Simulation summary

Formula	Symmetry	Case	Theory	Remark	Result	experiment
GeN4Si2	P2_1/m	under uniaxial strain of -0.5% in the [001] direction	DFT (PBE)	-	lattice parameter along the a axis 7.791 Å; lattice parameter b 2.985 Å; c 7.780 Å; crystallographic density Dx 3.897 g/cm³; ⟨dNN⟩ 1.755 Å; minimum first-shell coordination distance d_min of N 1.738 Å	-
nickel	Fm-3m	-	EAM (force field)	-	arithmetic mean of the Voigt and Reuss shear moduli 79.87 GPa; Hill Young's modulus EH 208.9 GPa; C11 233.3 GPa; C12 154.7 GPa; C44 127.9 GPa; νH 0.308	shear modulus = 75.8 GPa (polycrystal, 293 K, soft), Young's modulus = 207 GPa (fcc, average), C11 = 250.8 GPa (fcc, single crystal, 300 K), C12 = 147 GPa (single crystal, bulk value, ultrasonic), C44 = 118 GPa (fcc, single crystal, 298 K), Poisson's ratio = 0.306 (hard temper)
La4O12Zr3	R-3	-	DFT (PBE)	-	volume per atom 14.1 Å^3/atom	-
PtSi	P213	on the lattice of NiSi	DFT (PBEsol)	-	⟨dNN⟩ 2.287 Å; mean bond length between the Pt site and its 7 nearest neighbours 2.388 Å	-
Ge3Sn	P-6m2	-	DFT (PBE)	without LO-TO splitting	top zone-centre optical mode 263 cm^-1	-
ordered InP0.5Sb0.5	P-4m2	-	DFT (PBEsol)	-	lowest optical phonon frequency at Γ (imaginary shown as negative) 46.55 cm^-1	-
zinc-blende InAs	F-43m	-2% biaxial strain in the (001) plane	PBE+D3	without LO-TO splitting	top zone-centre optical mode 212 cm^-1	unstrained InAs (F-43m): highest zone-centre phonon = 215 cm⁻¹ (polycrystal, far-infrared reflectivity)
Pd3Ni5Si8	Pm	+3% biaxial strain in the (010) plane	PW91	-	N(E) within ~0.4 eV of EF 0.318 states/eV per atom	-
Mg2SSe	Cm	-	DFT (PBEsol)	-	formation energy -1.31 eV per atom	-
CuPt-ordered Ga0.5Al0.5As	R3m	under uniaxial strain of -0.75% in the [0001] direction	GFN1-xTB (tight binding)	without LO-TO splitting	top zone-centre optical mode 327 cm^-1	-
CGeMn2Y	Cmcm	moments aligned ferromagnetically	DFT-LDA	-	theoretical band gap Eg 0.00 eV	-
CoFeMnNi	Pmmm	-	DFT-LDA	-	N(E) within ~0.2 eV of EF 1.518 states/eV per atom; average vF 2.358 10⁵ m/s; spin polarisation near the Fermi level 37.47 %; largest local magnetic moment (spin contribution) 1.583 μB	-
alpha-cristobalite-like carbon dioxide	P4_12_12	under biaxial strain of -2.4% in the (001) plane	PBEsol+D3	-	me* 1.02 m_e	-
antimony selenoiodide	Pnma	-	PET-OMAD-S+D3(BJ) (machine-learned potential)	-	volume per atom 28.1 Å^3/atom	volume = 31.15 Å³/atom (diffraction)
copper aluminum ditelluride	P3m1	at p = 4 GPa	B3LYP	-	theoretical min. direct gap 0.694 eV	CuAlTe2 (I-42d) at ambient pressure: band gap = 2.06 eV
ordered In1.5Ga0.5O3	R3	-	r2SCAN meta-GGA	-	theoretical band gap Eg 2.01 eV	-